Relaxed structures from a DFT study of Cu on Y's site in Y3Al5O12 (Ia-3d)

They can include metastable forms and reference structures, such as a clean host or a free molecule. Learned potentials proposed many of the starting structures, and made any amorphous part.

A periodic cell (Al20CuO48Y11, charge +3, net moment 1 μB), relaxed in HSE06 with forces of up to 0.19 eV/Å left:
80
Lattice="6.0052 6.0052 -6.0052 6.0052 6.0052 6.0052 6.0052 -6.0052 -6.0052" pbc="T T T"
O 11.532 0.708 -10.41
Al 10.572 -0.132 -9.17
Al 9.072 2.94 -9.011
O 13.28 2.199 -8.575
O 9.536 1.087 -8.424
Al 12.002 2.912 -7.477
O 8.476 3.294 -7.233
O 7.802 -0.337 -6.57
O 6.601 -4.183 -6.412
O 12.601 4.167 -6.386
O 11.405 1.715 -6.328
Al 9.013 -1.499 -5.992
Al 5.995 0.03 -5.995
Y 8.99 1.505 -5.955
Al 8.971 4.499 -6.013
Y 14.974 4.508 -6.04
Al 11.993 5.971 -5.99
Al 12.028 0.045 -5.732
O 6.577 1.846 -5.592
O 7.727 5.639 -5.591
O 10.242 -0.367 -5.387
O 13.796 6.365 -5.426
O 8.405 -2.644 -4.773
O 14.379 2.641 -4.773
O 9.48 3.423 -4.706
Y 6.074 -2.926 -4.544
Al 5.795 3.029 -4.55
Y 12.045 3.045 -4.481
O 6.363 -0.592 -4.212
O 11.658 5.365 -4.196
O 12.39 0.655 -4.101
O 15.396 4.726 -3.664
O 9.325 7.187 -3.599
O 8.597 1.281 -3.549
O 13.275 8.381 -3.381
O 4.752 2.329 -3.343
O 6.858 3.932 -3.342
Al 9.056 -2.942 -3.012
Y 4.504 -0.035 -2.972
Al 7.481 0.02 -2.997
Y 10.491 0.011 -2.959
Al 2.987 2.976 -2.984
Al 9.075 3.018 -2.955
Al 10.561 6.013 -3.008
Y 13.57 5.999 -2.99
O 4.872 -2.465 -2.667
O 10.787 2.522 -2.623
O 13.247 3.635 -2.624
O 6.162 4.983 -2.599
O 8.615 -1.215 -2.426
O 2.64 1.196 -2.357
Cu 8.09 6.54 -2.391
O 9.215 5.041 -2.309
O 6.362 0.603 -1.763
O 11.674 6.629 -1.798
Al 12.026 3.061 -1.496
Y 12.054 8.996 -1.514
Y 5.961 2.864 -1.448
O 8.381 2.705 -1.243
O 3.65 3.409 -1.212
O 9.573 8.605 -1.227
O 10.207 0.391 -0.668
O 4.214 -0.39 -0.589
O 7.711 6.404 -0.533
O 11.386 4.254 -0.366
Y 2.925 1.463 -0.026
Al 8.987 1.505 -0.041
Y 8.996 4.503 0.071
Al 9.017 7.533 0.059
O 6.542 4.249 0.344
O 11.305 10.243 0.304
O 5.381 1.762 0.424
O 10.197 6.369 0.608
O 9.646 2.596 1.19
Al 6.025 2.991 1.516
O 8.658 4.764 2.406
O 4.8 3.577 2.644
Al 7.535 5.976 3.056
O 6.336 5.339 4.164
Al 6.027 5.992 5.87

A periodic cell (Al20CuO48Y11, charge +2), relaxed in HSE06 with forces of up to 0.18 eV/Å left:
80
Lattice="6.0052 6.0052 -6.0052 6.0052 6.0052 6.0052 6.0052 -6.0052 -6.0052" pbc="T T T"
O 11.578 0.737 -10.426
Al 10.639 -0.078 -9.269
Al 9.058 2.937 -9.019
O 13.287 2.222 -8.56
O 9.537 1.089 -8.446
Al 11.997 2.919 -7.48
O 8.475 3.279 -7.239
O 7.802 -0.349 -6.57
O 6.624 -4.181 -6.468
O 12.604 4.166 -6.385
O 11.402 1.722 -6.325
Al 9.005 -1.515 -5.987
Al 5.993 0.006 -5.988
Y 8.994 1.491 -5.971
Al 8.987 4.492 -6.038
Y 14.987 4.514 -6.038
Al 11.998 5.971 -5.994
Al 12.022 0.046 -5.726
O 6.579 1.839 -5.6
O 7.762 5.629 -5.636
O 10.239 -0.376 -5.394
O 13.794 6.366 -5.416
O 8.392 -2.663 -4.777
O 14.382 2.646 -4.773
O 9.489 3.415 -4.727
Y 6.007 -3.074 -4.551
Al 5.814 3.023 -4.546
Y 12.039 3.05 -4.483
O 6.352 -0.582 -4.215
O 11.65 5.366 -4.198
O 12.383 0.658 -4.09
O 15.42 4.742 -3.663
O 8.593 1.278 -3.563
O 9.317 7.187 -3.595
O 6.912 3.883 -3.355
O 13.254 8.378 -3.367
O 4.758 2.327 -3.348
Al 9.042 -2.943 -3.02
Y 4.503 -0.048 -2.982
Al 7.479 0.012 -3.012
Al 3.002 2.991 -2.987
Al 9.043 3.024 -2.972
Al 10.554 6.015 -3.004
Y 13.591 6 -2.984
Y 10.484 0.019 -2.935
O 4.857 -2.471 -2.665
O 10.774 2.55 -2.633
O 13.25 3.65 -2.637
O 6.173 4.876 -2.547
O 8.611 -1.221 -2.436
O 2.647 1.203 -2.368
Cu 8.069 6.539 -2.417
O 9.203 5.041 -2.317
O 6.372 0.593 -1.766
O 11.67 6.614 -1.792
Al 12.026 3.077 -1.508
Y 12.045 9.01 -1.501
Y 5.961 2.855 -1.447
O 8.371 2.705 -1.253
O 3.644 3.401 -1.211
O 9.579 8.611 -1.226
O 10.17 0.393 -0.706
O 4.237 -0.401 -0.604
O 7.699 6.416 -0.54
O 11.373 4.237 -0.36
Al 12.023 0.017 -0.042
Y 2.922 1.451 -0.035
Al 8.982 1.513 -0.041
Y 8.98 4.505 0.066
Al 9.012 7.54 0.054
O 11.299 10.236 0.32
O 5.381 1.756 0.429
O 6.539 4.251 0.356
O 10.185 6.369 0.602
O 9.565 2.65 1.178
Al 6.018 2.99 1.52
O 8.638 4.777 2.426
O 4.792 3.576 2.644
Al 7.521 5.984 3.089
O 6.315 5.344 4.189

A periodic cell (Al20CuO48Y11, charge +1, net moment 3 μB), relaxed in HSE06 with forces of up to 0.12 eV/Å left:
80
Lattice="6.0052 6.0052 -6.0052 6.0052 6.0052 6.0052 6.0052 -6.0052 -6.0052" pbc="T T T"
O 11.696 0.612 -10.184
Al 10.504 0.027 -9.055
Al 9.011 3.011 -8.995
O 13.228 2.396 -8.683
O 9.388 1.216 -8.403
Al 12.014 2.98 -7.515
O 8.408 3.38 -7.205
O 7.792 -0.356 -6.616
O 6.588 -4.196 -6.365
O 11.415 1.783 -6.367
O 12.611 4.204 -6.38
Al 9.008 -1.489 -6.015
Y 9.011 1.508 -6.016
Al 9.005 4.513 -5.981
Y 15.004 4.495 -6.008
Al 12.007 5.994 -6.012
O 6.604 1.792 -5.649
O 10.246 -0.367 -5.44
O 7.791 5.682 -5.396
O 13.796 6.366 -5.403
O 8.425 -2.641 -4.81
O 14.414 2.648 -4.793
O 9.603 3.366 -4.783
Y 5.981 -2.922 -4.529
Al 6.018 3.008 -4.499
Y 12.007 3.016 -4.507
O 6.366 -0.613 -4.229
O 12.354 0.623 -4.16
O 11.631 5.402 -4.217
O 8.664 1.16 -3.623
O 15.39 4.815 -3.628
Cu 7.508 6.617 -3.616
O 9.326 7.185 -3.613
O 4.797 2.403 -3.367
O 13.227 8.407 -3.361
O 7.244 3.506 -3.35
Al 9.012 -2.983 -2.995
Y 4.504 0.014 -3.013
Al 7.503 -0.022 -3.013
Y 10.51 -0.017 -2.982
Al 8.96 2.919 -3.033
Y 13.511 6.012 -3.007
Al 10.516 6.054 -3.028
O 4.801 -2.398 -2.637
O 10.771 2.441 -2.632
O 13.226 3.616 -2.644
O 8.638 -1.223 -2.397
O 2.641 1.229 -2.388
O 9.486 4.727 -2.331
O 6.376 0.591 -1.8
O 11.634 6.632 -1.81
O 5.524 5.333 -1.721
Y 6.074 2.939 -1.512
Al 12.01 3.015 -1.511
Y 12.019 9.013 -1.49
O 8.413 2.631 -1.199
O 3.635 3.42 -1.243
O 9.599 8.636 -1.22
O 4.207 -0.364 -0.602
O 10.225 0.364 -0.585
O 7.767 6.354 -0.502
O 11.377 4.248 -0.414
Y 3.028 1.529 -0.079
Al 9.009 1.5 0.014
Al 11.995 6.03 -0.013
Al 8.994 7.504 -0.004
Y 8.939 4.516 0.064
Al 6.051 6.037 0.087
O 5.39 1.778 0.374
O 6.6 4.203 0.374
O 11.419 10.229 0.374
O 10.215 6.372 0.601
O 9.623 2.63 1.228
Al 6.004 2.99 1.505
O 8.638 4.805 2.414
O 4.788 3.591 2.64
Al 7.51 6.018 3.027
Al 9.023 9.023 2.979
O 6.375 5.402 4.228
Al 6.001 6 5.988

A periodic cell (Al20CuO48Y11, net moment 2 μB), relaxed in HSE06 with forces of up to 0.11 eV/Å left:
80
Lattice="6.0052 6.0052 -6.0052 6.0052 6.0052 6.0052 6.0052 -6.0052 -6.0052" pbc="T T T"
O 11.663 0.631 -10.221
Al 9.017 -2.978 -9.018
Al 10.584 -0.014 -8.964
Al 9.022 3.002 -8.995
Al 15.004 3.008 -8.991
O 13.217 2.399 -8.674
O 9.407 1.213 -8.401
Al 12.008 2.987 -7.513
O 8.405 3.374 -7.208
O 7.798 -0.364 -6.614
O 6.59 -4.194 -6.384
O 11.395 1.793 -6.374
O 12.613 4.203 -6.377
Al 9.013 -1.498 -6.003
Y 9.025 1.494 -6.022
Al 8.996 4.507 -5.98
Y 15.021 4.508 -6
O 6.607 1.789 -5.654
O 10.218 -0.371 -5.376
O 7.774 5.669 -5.41
O 13.802 6.372 -5.406
O 8.417 -2.653 -4.797
O 14.421 2.666 -4.784
O 9.603 3.36 -4.787
Y 5.975 -2.948 -4.529
Al 6.014 3 -4.505
Y 12.008 2.998 -4.518
O 6.375 -0.615 -4.228
O 12.347 0.636 -4.183
O 11.641 5.42 -4.222
O 8.662 1.159 -3.609
O 15.408 4.818 -3.608
Cu 7.465 6.581 -3.585
O 9.302 7.158 -3.594
O 4.789 2.412 -3.37
O 7.248 3.486 -3.377
O 13.234 8.398 -3.362
Y 4.509 0.025 -3.004
Al 7.502 -0.024 -3.001
Y 10.514 -0.037 -3.026
Al 8.95 2.914 -3.029
Y 13.549 6.016 -3.011
Al 10.524 6.051 -3.027
O 13.215 3.623 -2.655
O 4.801 -2.391 -2.639
O 10.767 2.452 -2.635
O 8.638 -1.233 -2.397
O 2.633 1.222 -2.403
O 9.495 4.727 -2.333
O 6.37 0.58 -1.797
O 11.644 6.629 -1.811
O 5.608 5.352 -1.725
Al 12.007 3.023 -1.517
Y 6.028 3.099 -1.523
Y 12.021 9.011 -1.497
O 8.406 2.65 -1.2
O 3.581 3.378 -1.223
O 9.604 8.638 -1.21
O 4.2 -0.368 -0.597
O 10.218 0.374 -0.602
O 7.798 6.374 -0.46
O 11.384 4.246 -0.406
Y 3.014 1.521 -0.07
Al 6.004 0.006 -0.017
Al 11.993 0.003 -0.021
Al 9.007 1.513 0.004
Al 6.025 6.01 -0.034
Al 12.007 6.023 -0.01
Al 9.011 7.513 0.019
Y 8.932 4.533 0.065
O 5.385 1.792 0.357
O 6.616 4.209 0.412
O 11.414 10.223 0.363
O 10.238 6.38 0.615
O 9.619 2.641 1.222
Al 6.009 2.978 1.502
O 8.643 4.804 2.416
O 4.785 3.557 2.642
Al 7.499 6.019 2.999
O 6.368 5.396 4.209

A periodic cell (Al20CuO48Y11, charge +3, atomic moments summing to 0.9 μB), relaxed in r2SCAN with forces of up to 0.11 eV/Å left:
80
Lattice="6.0052 6.0052 -6.0052 6.0052 6.0052 6.0052 6.0052 -6.0052 -6.0052" pbc="T T T"
O 11.576 0.713 -10.41
Al 10.599 -0.098 -9.216
Al 9.064 2.945 -9.01
O 13.283 2.242 -8.572
O 9.543 1.1 -8.427
Al 11.996 2.924 -7.48
O 8.47 3.302 -7.235
O 7.798 -0.35 -6.571
O 6.614 -4.192 -6.428
O 12.593 4.174 -6.386
O 11.405 1.715 -6.339
Al 9.014 -1.502 -5.992
Al 5.996 0.021 -5.992
Y 8.99 1.499 -5.968
Al 8.981 4.483 -6.009
Y 14.968 4.506 -6.04
Al 11.989 5.967 -5.982
Al 12.024 0.045 -5.738
O 6.584 1.837 -5.588
O 7.712 5.617 -5.579
O 10.244 -0.371 -5.388
O 13.784 6.371 -5.417
O 8.407 -2.645 -4.774
O 14.388 2.637 -4.771
O 9.486 3.421 -4.702
Al 5.806 3.027 -4.555
Y 6.059 -2.969 -4.541
Y 12.048 3.04 -4.481
O 6.366 -0.592 -4.214
O 11.649 5.359 -4.196
O 12.395 0.651 -4.103
O 15.408 4.734 -3.666
O 9.334 7.196 -3.616
O 8.589 1.284 -3.548
O 6.902 3.943 -3.378
O 13.272 8.386 -3.382
O 4.766 2.335 -3.343
Al 9.051 -2.944 -3.013
Y 4.501 -0.041 -2.979
Al 7.482 0.014 -2.997
Y 10.49 0.013 -2.952
Al 3 2.985 -2.987
Al 9.073 3.009 -2.955
Al 10.555 6.016 -3.005
Y 13.577 6.001 -2.986
O 4.853 -2.457 -2.66
O 10.788 2.511 -2.617
O 13.258 3.636 -2.621
O 6.157 4.956 -2.58
O 8.612 -1.221 -2.425
O 2.645 1.206 -2.36
Cu 8.066 6.532 -2.409
O 9.227 5.016 -2.311
O 6.365 0.592 -1.754
O 11.668 6.626 -1.79
Al 12.033 3.061 -1.498
Y 12.044 8.998 -1.505
Y 5.967 2.851 -1.446
O 8.373 2.697 -1.249
O 3.656 3.408 -1.212
O 9.583 8.6 -1.234
O 10.189 0.396 -0.671
O 4.206 -0.395 -0.581
O 7.704 6.414 -0.535
O 11.381 4.249 -0.371
Al 11.995 0.008 -0.096
Y 2.939 1.477 -0.028
Al 8.975 1.508 -0.036
Y 8.993 4.501 0.064
Al 9.022 7.534 0.052
O 6.54 4.25 0.34
O 11.298 10.249 0.315
O 5.373 1.756 0.432
O 10.198 6.369 0.609
O 9.625 2.604 1.194
Al 6.022 2.995 1.516
O 8.643 4.765 2.409
O 4.798 3.59 2.64
Al 7.535 5.985 3.067
O 6.345 5.352 4.189

A periodic cell (Al20CuO48Y11, charge +3, net moment 1 μB), relaxed in DD-RSH-CAM with forces of up to 0.16 eV/Å left:
80
Lattice="6.0052 6.0052 -6.0052 6.0052 6.0052 6.0052 6.0052 -6.0052 -6.0052" pbc="T T T"
O 11.507 0.69 -10.412
Al 10.53 -0.122 -9.156
Al 9.058 2.968 -9.014
O 13.261 2.247 -8.641
O 9.511 1.097 -8.435
Al 12.015 2.923 -7.508
O 8.476 3.309 -7.223
O 7.819 -0.329 -6.54
O 6.597 -4.188 -6.401
O 12.596 4.168 -6.396
O 11.45 1.714 -6.35
Al 9.029 -1.492 -5.977
Al 6.008 0.03 -5.984
Y 9.009 1.515 -5.96
Al 8.973 4.506 -6.001
Y 14.973 4.512 -6.041
Al 11.993 5.967 -5.991
O 6.556 1.858 -5.582
O 7.739 5.659 -5.562
O 10.258 -0.356 -5.392
O 13.798 6.37 -5.441
O 8.425 -2.647 -4.772
O 14.407 2.643 -4.776
O 9.485 3.409 -4.721
Al 5.772 3.043 -4.551
Y 6.077 -2.909 -4.535
Y 12.085 3.029 -4.494
O 6.371 -0.573 -4.202
O 11.686 5.343 -4.187
O 12.385 0.644 -4.084
O 15.381 4.736 -3.665
O 9.526 7.212 -3.672
O 8.615 1.292 -3.533
O 13.259 8.4 -3.369
O 4.744 2.345 -3.339
O 6.76 3.998 -3.327
Al 8.998 -2.902 -2.978
Y 4.504 -0.032 -2.977
Al 7.487 0.048 -2.995
Al 2.99 2.982 -2.99
Al 10.593 5.906 -2.962
Y 13.563 6.006 -2.987
Y 10.49 0.034 -2.947
Al 9.145 3.026 -2.95
O 4.852 -2.465 -2.67
O 10.832 2.505 -2.631
O 13.262 3.62 -2.619
O 6.066 5.008 -2.563
O 8.615 -1.188 -2.43
O 2.639 1.195 -2.372
O 9.23 4.952 -2.402
Cu 7.849 6.386 -2.422
O 6.356 0.603 -1.77
O 11.68 6.592 -1.787
Al 12.049 3.051 -1.493
Y 12.039 8.984 -1.509
Y 5.97 2.861 -1.441
O 8.404 2.702 -1.253
O 3.642 3.418 -1.209
O 9.527 8.607 -1.233
O 4.213 -0.384 -0.57
O 10.213 0.398 -0.641
O 7.741 6.38 -0.462
O 11.414 4.25 -0.375
Y 2.928 1.478 -0.078
Al 8.987 1.514 -0.04
Y 9.008 4.502 0.061
Al 9.012 7.522 0.051
Al 6.054 6.051 0.291
O 11.305 10.245 0.291
O 5.396 1.756 0.422
O 6.527 4.235 0.357
O 10.211 6.372 0.592
O 9.618 2.608 1.191
Al 6.009 2.984 1.523
O 8.657 4.776 2.413
O 4.775 3.532 2.655
Al 7.536 5.975 3.055
O 6.343 5.349 4.167
Al 6.036 5.986 5.861

A periodic cell (Al20CuO48Y11, charge +2), relaxed in DD-RSH-CAM:
80
Lattice="6.0052 6.0052 -6.0052 6.0052 6.0052 6.0052 6.0052 -6.0052 -6.0052" pbc="T T T"
O 11.554 0.715 -10.451
Al 10.61 -0.084 -9.291
Al 9.059 2.94 -9.022
O 9.518 1.093 -8.477
O 13.288 2.227 -8.55
Al 12.002 2.919 -7.48
O 8.5 3.277 -7.228
O 7.812 -0.341 -6.553
O 6.619 -4.185 -6.464
O 12.593 4.165 -6.38
O 11.412 1.73 -6.314
Al 9.007 -1.519 -5.993
Al 6.003 0.007 -5.977
Y 9 1.488 -5.979
Al 8.987 4.488 -6.021
Y 14.983 4.515 -6.044
Al 11.997 5.977 -5.992
Al 12.025 0.044 -5.737
O 7.759 5.624 -5.668
O 6.566 1.858 -5.577
O 10.251 -0.385 -5.424
O 13.794 6.373 -5.442
O 8.407 -2.661 -4.782
O 14.389 2.641 -4.773
O 9.438 3.407 -4.695
Y 6.002 -3.102 -4.549
Y 12.076 3.047 -4.484
Al 5.795 3.051 -4.538
O 6.354 -0.568 -4.211
O 11.651 5.381 -4.189
O 12.391 0.625 -4.103
O 15.386 4.743 -3.68
O 8.624 1.232 -3.555
O 9.322 7.208 -3.572
O 4.746 2.334 -3.353
O 13.255 8.402 -3.365
O 6.786 3.997 -3.327
Al 9.046 -2.94 -3.034
Y 4.506 -0.047 -2.984
Al 7.48 -0.005 -3.006
Al 9.109 2.91 -2.973
Al 3.001 2.991 -2.988
Al 10.567 6.042 -2.996
Y 13.592 6.005 -2.993
Y 10.502 -0.039 -2.943
O 4.859 -2.491 -2.667
O 10.818 2.542 -2.64
O 13.256 3.637 -2.635
O 5.966 4.872 -2.509
O 8.611 -1.236 -2.448
O 2.648 1.197 -2.379
Cu 8.126 6.602 -2.359
O 9.218 5.142 -2.256
O 6.371 0.585 -1.773
O 11.693 6.62 -1.787
Y 5.949 2.862 -1.453
Al 12.046 3.074 -1.502
Y 12.053 8.999 -1.491
O 8.403 2.704 -1.287
O 3.619 3.383 -1.208
O 9.565 8.594 -1.222
O 10.158 0.387 -0.726
O 4.236 -0.403 -0.574
O 7.707 6.431 -0.55
O 11.404 4.234 -0.357
Al 8.988 1.51 -0.055
Y 2.916 1.445 -0.034
Y 8.991 4.513 0.05
Al 9.026 7.539 0.073
O 11.29 10.233 0.299
O 5.405 1.765 0.422
O 6.547 4.25 0.352
O 10.187 6.362 0.598
O 9.55 2.655 1.158
Al 6.026 2.994 1.517
O 8.649 4.778 2.439
O 4.801 3.573 2.646
Al 7.529 5.979 3.084
O 6.324 5.35 4.182
Al 6.019 6.018 5.953

A periodic cell (Al20CuO48Y11, charge +2), relaxed in DD-RSH-CAM with forces of up to 0.26 eV/Å left:
80
Lattice="6.0052 6.0052 -6.0052 6.0052 6.0052 6.0052 6.0052 -6.0052 -6.0052" pbc="T T T"
O 11.602 0.711 -10.402
Al 10.595 -0.059 -9.276
Al 9.046 2.959 -9.017
O 13.269 2.264 -8.619
O 9.511 1.101 -8.465
Al 12.014 2.929 -7.507
O 8.479 3.299 -7.228
O 6.629 -4.189 -6.452
O 7.817 -0.339 -6.543
O 12.598 4.17 -6.395
O 11.441 1.725 -6.34
Al 9.022 -1.505 -5.975
Al 6.004 0.008 -5.973
Y 9.012 1.503 -5.979
Al 8.997 4.498 -6.022
Y 14.987 4.519 -6.034
Al 11.998 5.966 -5.993
Al 12.053 0.044 -5.716
O 6.557 1.86 -5.586
O 7.78 5.644 -5.596
O 10.257 -0.364 -5.403
O 13.792 6.374 -5.438
O 8.424 -2.667 -4.776
O 14.404 2.641 -4.782
O 9.499 3.4 -4.736
Y 6.007 -3.084 -4.54
Al 5.776 3.04 -4.544
Y 12.085 3.034 -4.497
O 6.361 -0.559 -4.207
O 11.679 5.345 -4.188
O 12.379 0.64 -4.08
O 15.401 4.752 -3.672
O 9.522 7.215 -3.665
O 8.617 1.294 -3.541
O 13.241 8.399 -3.355
O 4.747 2.335 -3.34
O 6.774 3.985 -3.33
Al 8.982 -2.897 -2.982
Y 4.506 -0.05 -2.994
Al 7.483 0.045 -3.01
Al 3.006 2.994 -2.995
Al 9.136 3.03 -2.958
Al 10.584 5.908 -2.96
Y 13.587 6.006 -2.987
Y 10.493 0.034 -2.915
O 4.84 -2.473 -2.665
O 10.833 2.53 -2.636
O 13.271 3.633 -2.629
O 6.032 4.92 -2.502
Cu 7.772 6.364 -2.488
O 8.612 -1.184 -2.438
O 2.646 1.197 -2.381
O 9.209 4.953 -2.419
O 6.364 0.599 -1.772
O 11.676 6.575 -1.778
Al 12.058 3.065 -1.499
Y 12.039 9.002 -1.494
Y 5.962 2.857 -1.437
O 8.396 2.703 -1.262
O 3.629 3.402 -1.207
O 9.533 8.615 -1.235
O 10.177 0.402 -0.684
O 4.235 -0.391 -0.588
O 7.722 6.384 -0.495
O 11.405 4.231 -0.363
Y 2.928 1.466 -0.085
Al 8.983 1.518 -0.041
Al 8.997 7.522 0.033
Y 8.989 4.512 0.052
O 11.296 10.236 0.301
O 5.394 1.753 0.43
O 6.526 4.234 0.365
O 10.194 6.37 0.579
O 9.553 2.654 1.176
Al 6.005 2.985 1.528
O 8.64 4.781 2.435
O 4.773 3.543 2.657
Al 7.523 5.979 3.083
O 6.332 5.359 4.204
Al 6.025 6.022 5.975

A periodic cell (Al20CuO48Y11, charge +1, net moment 1 μB), relaxed in DD-RSH-CAM with forces of up to 0.20 eV/Å left:
80
Lattice="6.0052 6.0052 -6.0052 6.0052 6.0052 6.0052 6.0052 -6.0052 -6.0052" pbc="T T T"
O 11.569 0.541 -10.186
Al 9.031 3.01 -8.987
Al 10.46 -0.06 -8.863
O 13.202 2.383 -8.7
O 9.368 1.212 -8.379
Al 12.009 2.983 -7.515
O 8.415 3.396 -7.195
O 7.79 -0.359 -6.606
O 11.417 1.789 -6.379
O 12.601 4.2 -6.379
O 6.539 -4.206 -6.324
Al 9.009 -1.486 -6.014
Y 9.01 1.505 -6.013
Al 8.98 4.519 -5.951
Y 15.006 4.499 -6.002
O 6.592 1.791 -5.666
O 10.229 -0.363 -5.435
O 7.745 5.698 -5.35
O 13.81 6.371 -5.422
O 8.424 -2.632 -4.801
O 14.434 2.661 -4.786
O 9.585 3.36 -4.776
Y 6.024 -2.809 -4.532
Al 6.015 2.99 -4.506
Y 12.007 2.995 -4.511
O 6.375 -0.581 -4.227
O 12.352 0.612 -4.197
O 11.638 5.437 -4.225
O 8.672 1.137 -3.606
O 15.353 4.808 -3.567
O 9.306 7.182 -3.595
Cu 7.495 6.584 -3.512
O 4.787 2.429 -3.366
O 7.258 3.429 -3.376
O 13.242 8.427 -3.374
Y 10.512 -0.055 -3.07
Al 9.013 -2.986 -2.986
Y 4.508 0.046 -2.999
Al 7.503 -0.017 -2.992
Al 8.959 2.877 -3.029
Al 15.006 3.015 -3.01
Y 13.495 6.015 -3.019
Al 10.533 6.088 -3.046
O 4.816 -2.387 -2.644
O 10.767 2.434 -2.641
O 13.2 3.579 -2.639
O 8.63 -1.234 -2.407
O 2.63 1.216 -2.406
O 9.51 4.746 -2.353
O 6.365 0.572 -1.795
O 5.675 5.393 -1.802
O 11.637 6.641 -1.821
Al 11.986 2.997 -1.506
Y 6.055 3.067 -1.531
Y 12.027 8.998 -1.506
O 8.443 2.644 -1.188
O 3.583 3.39 -1.224
O 9.588 8.639 -1.214
O 4.175 -0.35 -0.562
O 10.235 0.346 -0.573
O 7.819 6.365 -0.452
O 11.401 4.257 -0.417
Y 3.027 1.543 -0.07
Al 6.005 0.005 -0.015
Al 9.032 1.501 0.01
Al 6.053 6.024 -0.04
Al 12 6.043 -0.03
Al 9.02 7.512 0.021
Y 8.937 4.526 0.082
O 5.402 1.796 0.352
O 6.605 4.213 0.38
O 11.453 10.224 0.356
O 10.241 6.377 0.604
O 9.66 2.603 1.24
Al 6.016 2.991 1.488
O 8.659 4.802 2.413
O 4.792 3.555 2.632
Al 7.512 6.018 2.975
O 6.383 5.407 4.183
Al 6.005 5.97 5.891

A periodic cell (Al20CuO48Y11), relaxed in DD-RSH-CAM with forces of up to 0.20 eV/Å left:
80
Lattice="6.0052 6.0052 -6.0052 6.0052 6.0052 6.0052 6.0052 -6.0052 -6.0052" pbc="T T T"
O 11.774 0.61 -10.146
Al 10.577 -0.013 -8.923
O 13.23 2.28 -8.728
O 9.406 1.23 -8.423
Al 12.012 2.938 -7.514
O 8.414 3.398 -7.173
O 7.803 -0.341 -6.614
O 6.579 -4.205 -6.362
O 11.402 1.779 -6.364
O 12.604 4.173 -6.398
Al 9.009 -1.474 -6.004
Y 9.015 1.504 -5.99
Y 15.003 4.507 -5.995
Al 9.006 4.515 -5.938
O 6.576 1.784 -5.681
O 10.208 -0.363 -5.364
O 13.785 6.365 -5.412
O 7.788 5.728 -5.281
O 8.435 -2.644 -4.801
O 14.443 2.68 -4.784
O 9.616 3.364 -4.78
Y 5.962 -2.881 -4.564
Al 6.001 2.975 -4.511
Y 12.003 2.991 -4.507
O 6.375 -0.591 -4.232
O 12.349 0.596 -4.171
O 11.612 5.424 -4.23
Cu 7.506 6.707 -3.702
O 8.668 1.171 -3.597
O 15.414 4.84 -3.599
O 9.243 7.145 -3.61
O 4.77 2.418 -3.373
O 7.226 3.404 -3.392
O 13.237 8.417 -3.358
Al 3.021 -2.985 -2.999
Al 9.035 -2.971 -3.002
Y 4.506 0.033 -3.036
Al 7.502 0 -3.005
Y 10.507 0.023 -3.025
Al 8.981 3.013 -2.988
Al 15.021 3.044 -3.021
Al 10.44 5.922 -2.987
Y 13.513 6.02 -3.018
O 13.215 3.612 -2.66
O 4.841 -2.421 -2.648
O 10.811 2.364 -2.638
O 8.625 -1.236 -2.418
O 2.634 1.231 -2.41
O 9.426 4.698 -2.347
O 6.349 0.547 -1.799
O 11.611 6.603 -1.836
O 5.587 5.352 -1.694
Al 12.009 3.003 -1.527
Y 6.053 3.105 -1.544
Y 12.019 8.999 -1.5
O 8.394 2.609 -1.192
O 3.561 3.4 -1.228
O 9.571 8.644 -1.218
O 4.166 -0.351 -0.581
O 10.218 0.367 -0.523
O 11.451 4.232 -0.396
O 7.786 6.396 -0.4
Y 3.045 1.564 -0.117
Y 8.962 4.55 -0.1
Al 5.987 -0.001 -0.015
Al 11.982 0.002 -0.029
Al 8.993 1.516 0.028
Al 6.032 5.992 -0.009
Al 12.003 6.025 -0.039
Al 9.012 7.515 0.029
O 5.389 1.797 0.342
O 6.619 4.197 0.397
O 11.447 10.229 0.367
O 10.244 6.378 0.586
O 9.623 2.664 1.207
Al 6.019 2.977 1.489
O 8.663 4.804 2.458
O 4.795 3.528 2.639
Al 7.51 6.01 3.004
O 6.387 5.423 4.24
